| Compound | Symmetry | Case | Method | Remark | Result | experiment |
|---|---|---|---|---|---|---|
| monoclinic KSrFe4As4 (potassium strontium iron arsenide) | C2/m, #12 | uniaxial strain ε = +0.5% along [001] | GGA-PBEsol | - | lattice constant b 3.845 Å; lattice constant c 7.708 Å; density 5.964 g/cm³; mean distance to the nearest neighbour 2.485 Å; shortest distance from K to its first shell of neighbours 3.262 Å; longest distance from K to its first shell of neighbours 3.854 Å | - |
| monoclinic Br2Cl3F3 | Cm, #8 | biaxially strained by +2.25% in the (001) plane | PBE+D3(BJ) | doubtful | lattice constant b 6.779 Å | - |
| orthorhombic B3InN4 | Imm2, #44 | at a pressure of 3 GPa | rev-vdW-DF2 | doubtful | lattice constant b 11.70 Å | - |
| orthorhombic CoGeNiSi | Pmm2, #25 | - | GGA-PBE | - | lattice constant b 3.248 Å; lattice constant c 4.823 Å; density 7.373 g/cm³; mean distance to the nearest neighbour 2.371 Å | - |
| Pb4SSeTe2 | - | nanosheet | rev-vdW-DF2 | doubtful | lattice constant b 4.521 Å | - |
| MoS3 (molybdenum sulfide) | - | nanosheet, uniaxial strain εxx = +0.75%, x ∥ shortest lattice vector | GGA-PBE | doubtful: the cell may not be fully relaxed | lattice constant b 6.717 Å; height between the outermost atoms 6.993 Å; transverse strain in the plane 0.646 % | - |
| monoclinic CF3RbSe | P21/c, #14 | - | GGA-PBEsol | doubtful | lattice constant b 9.528 Å | - |
| orthorhombic AgPb2Sn2 intermetallic | Ccc2, #37 | - | r²SCAN | doubtful | lattice constant b 12.26 Å; lattice constant c 6.569 Å | - |
| AuHO2 | - | nanosheet | GGA-PBE | - | lattice constant b 4.569 Å; height between the outermost atoms 1.117 Å | - |
| orthorhombic Ga | Cmce, #64 | biaxially strained by -3.6% in the (001) plane | GGA-PBEsol | doubtful | lattice constant b 7.372 Å; lattice constant c 4.651 Å; longest distance from Ga to its first shell of neighbours 2.702 Å | Ga (Cmce): a = 4.521, b = 7.662, c = 4.527 Å (293 K, on the paper's own axes) |
| orthorhombic InCuO (indium copper oxide) | Cmme, #67 | - | GGA-PBEsol | doubtful | lattice constant b 8.509 Å; lattice constant c 4.038 Å | - |
| monoclinic Y2Cl3 (yttrium chloride) | C2/m, #12 | biaxially strained by +2.4% in the (001) plane | GGA-PBE | - | lattice constant b 3.938 Å; density 3.362 g/cm³; mean distance to the nearest neighbour 2.741 Å; shortest distance from Cl to its first shell of neighbours 2.712 Å; longest distance from Cl to its first shell of neighbours 2.834 Å; strain normal to the (001) plane -1.042 % | Y2Cl3 (C2/m): a = 15.144, b = 3.825, c = 10.077 Å (powder, Guinier X-ray diffraction, on the paper's own axes) |
| orthorhombic MnVC2 (manganese vanadium carbide) | Amm2, #38 | - | GGA-PBEsol | doubtful | lattice constant b 3.431 Å | - |
| orthorhombic CaCl2 | Pnnm, #58 | biaxially strained by -1.2% in the (010) plane | GGA-PBE | doubtful: the cell may not be fully relaxed | lattice constant b 6.604 Å; density 2.129 g/cm³; mean distance to the nearest neighbour 2.749 Å; shortest distance from Cl to its first shell of neighbours 2.749 Å; longest distance from Cl to its first shell of neighbours 2.773 Å; strain normal to the (010) plane 1.571 % | CaCl2 (Pnnm): a = 6.261, b = 6.429, c = 4.167 Å (298 K, X-ray powder diffraction, on the paper's own axes); unstrained CaCl2 (hydrophilite, Pnnm): density 2.22 g/cm³ (synthetic) |
| monoclinic PtS2SnTe2 | P2/m, #10 | - | GGA-PBEsol | - | lattice constant b 3.903 Å; lattice constant c 6.628 Å; density 7.271 g/cm³; mean distance to the nearest neighbour 2.533 Å; β of the conventional cell 95.38 °; shortest distance from S to its first shell of neighbours 2.392 Å | - |
| monoclinic BiCs2O4P | C2, #5 | - | GGA-PBE | doubtful | lattice constant b 9.857 Å | - |
| CsRbCl8 | Pc | -0.75% biaxial strain in the (100) plane | GGA-PBE | - | lattice constant b 7.517 Å; density 2.453 g/cm³; mean distance to the nearest neighbour 2.486 Å; shortest distance from Cs to its first shell of neighbours 3.496 Å | - |
| α-BeCl2 | - | biaxially strained by +2% in the (100) plane | r2SCAN+D3(BJ) | - | lattice constant b 9.929 Å; lattice constant c 5.307 Å; density 1.972 g/cm³; mean distance to the nearest neighbour 2.034 Å; shortest distance from Be to its first shell of neighbours 2.034 Å; longest distance from Be to its first shell of neighbours 2.034 Å | BeCl2 (Ibam): a = 5.285, b = 9.807, c = 5.227 Å (diffraction, on the paper's own axes); unstrained BeCl2 (orthorhombic, Ibam): density 1.9 g/cm³ (298 K) |
| BrH phase III | - | - | r2SCAN+D3(BJ) | - | lattice constant b 5.243 Å; density 3.060 g/cm³; mean distance to the nearest neighbour 1.450 Å; shortest distance from H to another atom 1.450 Å | a = 6.12, b = 5.44, c = 5.614 Å (diffraction, on the paper's own axes); BrH (cubic, Fm-3m): density 2.78 g/cm³ (100 K) |
| Sc4Se3Te3 | C2 | - | GGA-PBEsol | - | lattice constant b 6.761 Å; lattice constant c 6.948 Å; density 5.291 g/cm³; mean distance to the nearest neighbour 2.715 Å; β of the conventional cell 110.8 °; shortest distance from Te to its first shell of neighbours 2.838 Å | - |
| monoclinic H12O4P6Pd | C2/m, #12 | - | r2SCAN+rVV10 | doubtful: two programs disagree under rev-vdW-DF2 | lattice constant b 7.810 Å | - |
| Sn2OF2 | C2/m | -0.8% biaxial strain in the (100) plane | rev-vdW-DF2 | - | lattice constant b 7.842 Å; lattice constant c 5.138 Å | Sn2OF2 (C2/m): a = 9.296, b = 8.076, c = 5.074 Å (diffraction structure determination, on the paper's own axes) |
| orthorhombic MoO6Te | Pmn21, #31 | biaxially strained by -1.5% in the (010) plane | rev-vdW-DF2 | doubtful | lattice constant b 13.79 Å; strain normal to the (010) plane 1.910 % | - |
| orthorhombic LiNiF4 (lithium nickel fluoride) | Cmmm, #65 | - | GGA-PBE | doubtful | lattice constant b 6.897 Å | - |